First-principles data

Compound, Space group, System, Theory, Remark, Result, experiment
ordered Sn0.2Si0.8, I-4m2, -, HISS, -, theoretical bandgap energy 0.97 eV, -
indium monochloride (InCl), Cmcm, -0.75% biaxial strain parallel to (001), HSE06, -, theoretical bandgap energy 1.71 eV, -
Zr3S5Te, P3m1, +3% uniaxial strain along [11-20], LDA, -, atomic volume 22.5 A^3/atom, -
ordered Ga0.5Al0.5N, Pmc21, "-3% (001) biaxial strain, out-of-plane dimension fixed", vdW-DF, -, "theoretical direct gap Eg,dir 3.687 eV", -
NaLiSe, P4/nmm, -, PET-OMAD-S (machine-learned potential), -, heat of formation -1.17 eV atom⁻¹, -
potassium carbodiimide (K2CN2), C2/m, -, HSE06, -, average K-site bond length (6 nearest neighbors) 2.900 Å, -
ZrNb3C2N2, Pmmm, -, PBEsol, -, theoretical bandgap energy 0.00 eV, -
2H-molybdenum(IV) telluride, -, +3% shear deformation between [1-100] and [0001], HSE06, -, "theoretical direct gap Eg,dir 1.421 eV", unstrained MoTe2 (P63/mmc): smallest direct gap 1.06 eV (spectroscopic ellipsometry)
caesium iodide (CsI), Fm-3m, -, G0W0+BSE, -, refractive index at 589 nm including excitonic effects 1.735, CsI (Pm-3m): refractive index 1.7 (rounded value)
Mo2Co3Cu, R-3m, -, HSEsol, "doubtful: the cells may be in different spin or electronic states, so their differences needn't come from the stated change", "near-Fermi-level density of states (DOS, window half-width ≈ 0.2 eV) 0.448 states/eV per atom", -
Al2PBi, I-42d, -, HLE17, -, directionally averaged hole effective mass (harmonic mean) 0.251 m_e, -
HfSnTe4, P-1, -, r2SCAN+D3(BJ), -, "near-Fermi-level density of states (DOS, window half-width ≈ 0.4 eV) 0.391 states/eV per atom", -
ZnCd3Te3Se, R3m, -, HSE06, -, theoretical bandgap energy 1.50 eV, -
NiRhAl2, Fm-3m, -, HSE12s, -, atomic volume 12.5 A^3/atom, -
zinc diphosphide (ZnP2), Pna21, -, PET-OMat-S+D3(BJ) (machine-learned potential), -, bulk elastic modulus 75 GPa, ZnP2 (P43212): bulk modulus 62.91 GPa (listed as experimental)
Ti3Pt2Al, P4/mmm, -, HSEsol, -, theoretical bandgap energy 0.00 eV, -
bismuth oxyselenide (Bi2O2Se), I4/mmm, -, HSE06, -, theoretical bandgap energy 1.17 eV, -
Na2BeGeSe3S, P1, -, HSE06, -, theoretical bandgap energy 3.21 eV, -
BaZrN2, P4/nmm, -, BLYP, without LO-TO splitting, highest optical phonon frequency at Γ 673 1/cm, -
In4S2Te3Se, P1, +1% biaxial strain parallel to (010), HSE06, -, longest Te–X distance (X = first-shell neighbor) 2.852 Å; strain component in the direction normal to (010) -0.703 %, -
InAl2As3, Pmn21, -, PBEsol, -, longitudinal sound speed in the polycrystalline material 5.036 km/s; vt (polycrystal) 2.799 km/s; θD from elastic constants 319.4 K, -
TaSbV2O10, Amm2, -, PBEsol, -, lowest optical-branch frequency at the BZ center (negative for an imaginary mode) 21.23 1/cm; ε∞ (isotropic average) 5.204; long-wavelength refractive index n∞ averaged over polarisation directions 2.281, -
lead(II) metasilicate (PbSiO3), Pm-3m, -, r2SCAN, -, heat of formation -1.96 eV atom⁻¹, PbSiO3 (phase not stated): formation enthalpy -1145.7 kJ/mol (298 K)
Ba3OS2, P-3m1, +0.8% uniaxial deformation along [1-100], PBEsol, -, lowest optical-branch frequency at the BZ center (negative for an imaginary mode) 51.63 1/cm, -
TaRu5Si4, P4/mmm, external pressure of 4 GPa, PBEsol, without LO-TO splitting, highest optical phonon frequency at Γ 468 1/cm, -
Heusler TiFe2Sn, Fm-3m, +1.8% shear strain between [001] and [110], LDA, -, "near-Fermi-level density of states (DOS, window half-width ≈ 0.2 eV) 0.234 states/eV per atom; mean Fermi velocity ⟨vF⟩ 1.575 10⁵ m/s; elastic strain energy 1.573 meV atom⁻¹; tangential stress 2.169 GPa", -
GeSn3O8, Pmmm, on the lattice of HfSn3O8, r2SCANh, -, "theoretical direct gap Eg,dir 1.690 eV", -
MgAlIn2, I-4m2, +1.5% biaxial strain parallel to (001), TM, -, "near-Fermi-level density of states (DOS, window half-width ≈ 0.2 eV) 0.406 states/eV per atom; mean Fermi velocity ⟨vF⟩ 12.13 10⁵ m/s; avg. in-plane stress (+ = tension) 0.836 GPa", -
Hg3Zn3Se4Te2, Cm, external pressure of 1 GPa, Stillinger-Weber (force field), -, atomic volume 26.8 A^3/atom, -
In3NbO4, Imm2, -, M06-HF, -, "theoretical direct gap Eg,dir 6.890 eV", -
TiTaMo4, Cmmm, -, PET-MAD-S 1.6 (machine-learned potential), -, bulk elastic modulus 178 GPa, -
HfW4VN6, P3m1, -, r2SCAN, not the ground state; doubtful, atomic volume 10.1 A^3/atom, -